Simulation summary

compound & symmetry & case & theory & remark & result & observed \\
\hline
Ba2LuH3O2 & #66 & - & PBEsol ΔSCF, scaled to measurement & - & estimated position of the lowest-energy 4f–5d absorption of trivalent cerium 2.20 eV & - \\
ordered LiCaSb0.75As0.25 & #189 & - & DFT-HSE06 & - & calculated bandgap energy 1.71 eV & - \\
Tl2U2O7 (thallium uranium oxide) & #74 & nitrogen substitutional on oxygen (N_O) & the study of a defect (r²SCAN, against HSE06's band edges) & - & ΔE_f of the defect at midgap under optimal growth conditions for its formation 3.80 eV & - \\
Ba4Nb12O19 & I4/mmm & - & r²SCAN, with faces that a learned potential relaxed and DFT didn't & - & E_f (5 nm NP, from slabs relaxed by MLIP, not DFT) -2.509 eV atom⁻¹ & - \\
Y6Ge17 (yttrium germanide) & #193 & - & DFT-r2SCAN & - & net spin moment 0.00 μB/atom & - \\
NiVO3 (nickel vanadium oxide) & #2 & - & r²SCAN+U & - & formation energy from the elements -1.98 eV atom⁻¹ & - \\
HfTa2B2C2 & #187 & - & DFT-PBEsol & - & formation energy from the elements -0.83 eV atom⁻¹ & - \\
Pb2PdSn3O12 (lead palladium tin oxide) & #65 & - & DFT-HSE06 & - & calculated band gap in the presence of spin-orbit coupling 2.03 eV & - \\
CeTh3C4 (cerium thorium carbide) & #123 & - & r²SCAN+rVV10 & - & elastic shear modulus 71 GPa; elastic modulus (E) 183 GPa & - \\
Sm(SeO4)(OH) & #2 & (001) facet & r²SCAN+rVV10 & 4f levels left out & IP 8.33 eV & - \\
Li3Cd28VSe32 (lithium cadmium vanadium selenide) & #215 & silver interstitial (Ag_i) & r²SCAN+rVV10 & - & E_b of one added Ag atom 0.06 eV; partial atomic volume of a single added Ag atom 9.5 Å³; total magnetic moment of the cell with one extra Ag atom relative to the pristine cell 1 μ_B & - \\
VWSn & Cmcm & - & DFT-r2SCAN & - & mass density 10.66 g/cm^3; E_coh 5.23 eV atom⁻¹; density of states at the Fermi energy 0.59 per eV per atom & - \\
ReNiSiP & #186 & - & DFT-r2SCAN & - & K_0 202 GPa & - \\
Sc5Te4Se4 & R3m & - & r²SCAN+rVV10 & - & mass density 5.01 g/cm^3; signed distance to the hull of all other phases (positive above) 73 meV per atom; E_coh 4.81 eV atom⁻¹; density of states at the Fermi energy 0.23 per eV per atom & - \\
mcbirneyite (copper(II) orthovanadate) & - & - & r²SCAN+U+rVV10 & - & atomic volume 11.7 Å3/atom & volume = 11.98 Å³/atom (diffraction) \\
HfSbN & #166 & - & DFT-r2SCAN & - & net spin moment 0.00 μB/atom & - \\